A15 AuTa$_3$
functional: LDA
mean atomic volume: 17.0 Å^3/atom
measured: volume 17.78 Å³/atom (diffraction)

Sc$_6$P$_3$TeSe$_2$ (C2/m, No. 12)
functional: SevenNet-0 (machine-learned potential)
mean atomic volume: 20.6 Å^3/atom

ZnMgTe$_2$ (P-4m2, No. 115), +1.2% uniaxial strain along [001]
functional: GGA-PBEsol
mean atomic volume: 30.7 Å^3/atom

CuRuHfMg (F-43m, No. 216)
functional: r²SCAN
mean atomic volume: 15.8 Å^3/atom

AlCoVLi (F-43m, No. 216), +2.4% biaxial strain in the (001) plane
functional: PET-OMat-S (machine-learned potential)
mean atomic volume: 12.4 Å^3/atom

C$_3$S$_2$ (Cmce, No. 64)
functional: optPBE-vdW
mean atomic volume: 22.1 Å^3/atom

Pb2HgSnSe4 (P2/m)
functional: HSE06
mean atomic volume: 27.3 Å^3/atom

Al$_2$ZnZr (Cmmm, No. 65)
functional: PET-MAD-S 1.6 (machine-learned potential)
mean atomic volume: 16.6 Å^3/atom

Nb3In (P63/mmc)
functional: HSE03
mean atomic volume: 18.8 Å^3/atom
measured: Nb3In (Pm-3n): volume 18.64 Å³/atom (diffraction)

CsLaMo2O8 (P-3m1)
functional: GGA-PBEsol
mean atomic volume: 22.5 Å^3/atom

Ti$_2$SiGe$_3$ (C2, No. 5)
functional: GGA-PBEsol
mean atomic volume: 15.1 Å^3/atom

CuRu$_2$ (P-6m2, No. 187)
functional: GGA-PBEsol
mean atomic volume: 12.9 Å^3/atom

Al$_2$GaInN$_4$ (P-42m, No. 111), -1% biaxial strain in the (001) plane
functional: GGA-PBEsol
mean atomic volume: 11.7 Å^3/atom

K$_{2}$PbSeSO$_{8}$ (R3m)
functional: LDA
mean atomic volume: 13.6 Å^3/atom

Al$_3$InPAs$_3$ (Pmm2, No. 25), -3% uniaxial strain along [010]
functional: GFN1-xTB (tight binding)
mean atomic volume: 22.6 Å^3/atom

Ti$_3$Zr$_3$Ge$_2$As (P-62m, No. 189), -1% biaxial strain in the (0001) plane
functional: GGA-PBEsol
mean atomic volume: 17.3 Å^3/atom

Ga2AlNAs2 (Cm)
functional: r²SCAN
mean atomic volume: 18.2 Å^3/atom

rock-salt BaO, -0.5% biaxial strain in the (001) plane
functional: r²SCAN
mean atomic volume: 21.1 Å^3/atom

antiperovskite AlLu$_3$C
functional: GGA-PBEsol
mean atomic volume: 20.5 Å^3/atom

Al$_2$NP (R3m, No. 160), at 7.5 GPa
functional: vdW-DF2
mean atomic volume: 14.9 Å^3/atom

Ga2Al3As2Sb3 (R3m), at 1.5 GPa
functional: HSE12s
mean atomic volume: 25.9 Å^3/atom

ZnSr$_3$O$_4$ (I-42m, No. 121)
functional: GGA-PBEsol
mean atomic volume: 16.4 Å^3/atom

zinc-blende ZnSe (F-43m), +4.5% uniaxial strain along [110]
functional: GGA-PBEsol
mean atomic volume: 22.7 Å^3/atom
measured: unstrained ZnSe (F-43m): volume 22.76 Å³/atom (diffraction)

PdAgN2 (P63/mmc)
functional: MS1
mean atomic volume: 12.5 Å^3/atom

rock-salt YP
functional: BEEF-vdW
mean atomic volume: 22.8 Å^3/atom
measured: volume 22.57 Å³/atom (diffraction)

Hg$_8$SeTe$_7$ (P3m1, No. 156)
functional: PET-OMat-S (machine-learned potential)
mean atomic volume: 36.2 Å^3/atom

AlAgMg$_2$S$_4$ (I-42m, No. 121)
functional: GGA-PBEsol
mean atomic volume: 21.6 Å^3/atom

Li$_3$N (Pm-3m, No. 221), +2% uniaxial strain along [001]
functional: vdW-DF-cx
mean atomic volume: 15.3 Å^3/atom
measured: unstrained Li3N (P6/mmm): volume 11.36 Å³/atom (diffraction)

InRuZr$_2$ (P4/mmm, No. 123), at 4 GPa
functional: TPSS
mean atomic volume: 19.2 Å^3/atom

Pd$_2$HfP$_2$ (P-3m1, No. 164)
functional: SevenNet-0 (machine-learned potential)
mean atomic volume: 16.6 Å^3/atom

scheelite-type VScO$_4$ (I4$_1$/a, No. 88), -1.5% biaxial strain in the (001) plane
functional: r²SCAN
mean atomic volume: 10.3 Å^3/atom
measured: unstrained VScO4 (I41/amd): volume 11.72 Å³/atom (diffraction)

PbSrSb$_2$O$_4$Cl$_2$ (Amm2, No. 38)
functional: r2SCAN+rVV10
mean atomic volume: 18.5 Å^3/atom